Calculated properties

ordered GaSe0.5S0.5 (#12)
functional: LDA
hole mass (harmonic mean over directions): 0.294 m_e

Al4GeO8(001) (#12), thickness t = 7.6 Å
functional: LDA
remark: doubtful: it includes the strain energy of another functional's geometry
surface energy: 1.75 J/m2

Co3Pd (Imm2), (100) surface, 6.4 Å film
functional: PBE
work function: 4.21 eV

3R-molybdenum(IV) sulfide (#160), 2D slab, layer count 1
functional: rVV10
ionization energy: 6.08 eV
experiment: MoS2 (2H monolayer, P63/mmc): ionisation energy = 6.02 eV (monolayer, UPS)

Ti3GeAs4O2 (#1)
functional: MACE-MPA-0 (machine-learned potential)
remark: doubtful
elastic Debye temperature: 174.3 K

Zr2Ga (#140), neutral missing gallium atom, supercell of 24 atoms, under zirconium-rich conditions
functional: PBE
defect formation energy: 1.09 eV

Al5P3Sb2 (R3m), (11-20) surface, 8.2 Å film
functional: optB88-vdW
electron affinity: 4.18 eV

ZrTiNbN3(010) (#44), thickness t = 8.8 Å
functional: MACE-MPA-0 (machine-learned potential)
surface energy: 1.23 J/m2

YBi2O4Cl (#123), cadmium-for-bismuth substitution, 1/8 substitution
functional: PBE
calculated widest gap near the Fermi level: 1.744 eV
calculated gap between filled and empty levels: 0.000 eV
experiment: YBi2O4Cl (P4/mmm): optical gap = 2.5 eV (from a Tauc plot that assumes an indirect gap, at an unstated temperature, by diffuse reflectance, on a powder)

Zn4Te3Se (P-43m)
functional: PBEsol
density: 5.661 g/cm³
mean distance to the nearest neighbour: 2.535 Å
lattice constant a: 5.964 Å
mean distance from Te to its 4 nearest neighbours: 2.616 Å
mean distance from Se to its 4 nearest neighbours: 2.487 Å

CaMgC4(010) (#8), thickness t = 7.4 Å
functional: PBEsol+D3
ionization energy: 5.97 eV

MnFePt6 (#225)
functional: PET-OMat-S (machine-learned potential)
remark: not the ground state
shear modulus (Hill average): 76.50 GPa
Young's modulus (Hill average): 204.0 GPa
elastic constant C11: 271.8 GPa
elastic constant C12: 170.4 GPa
elastic constant C44: 100.8 GPa
highest zone-centre vibration of the computed cell: 205.1 cm⁻¹